First-principles data

We ran r2SCAN on La2Pd6Sn (P-3m1, no. 164) and found that its volume is 20.0 Å³/atom.

We ran HSE06 on SnSi3O8 (P-4m2) and found that its volume is 19.3 Å³/atom.

We ran PBEsol on PdAl (Pnma) and found that its volume is 15.1 Å³/atom.

When Ge2TeSeS5 (Cm, no. 8) is calculated with rev-vdW-DF2, the volume is 22.2 Å³/atom.

We ran r2SCAN on Mg4Au6InHg (P2/m, no. 10) and found that its volume is 18.2 Å³/atom.

We ran MACE-MPA-0 (machine-learned potential) on HfZr2N3 (P2_1/m, no. 11) and found that its volume is 12.0 Å³/atom.

When Sc2Ir3Zn (P-3m1, no. 164) is calculated with r2SCAN+SOC, the volume is 15.5 Å³/atom.

We ran LDA on zinc-blende mercury selenide (F-43m, no. 216) and found that its volume is 28.0 Å³/atom. Experimentally, HgSe (F-43m) has a volume of 28.15 Å³/atom (diffraction).

When AlPSe3 (R3, no. 146) is calculated with rVV10, the volume is 23.6 Å³/atom.

We ran PBEsol on iridium tetrafluoride (Fdd2, no. 43) and found that its volume is 13.1 Å³/atom.

When GeBi2S2Te2 (R3m) is calculated with LDA, the volume is 26.5 Å³/atom.

We ran r2SCAN on BaSr2V3O9 (P-3m1, no. 164) (remark: doubtful: the cells may be in different spin or electronic states, so their differences needn't come from the stated change) and found that its volume is 11.5 Å³/atom.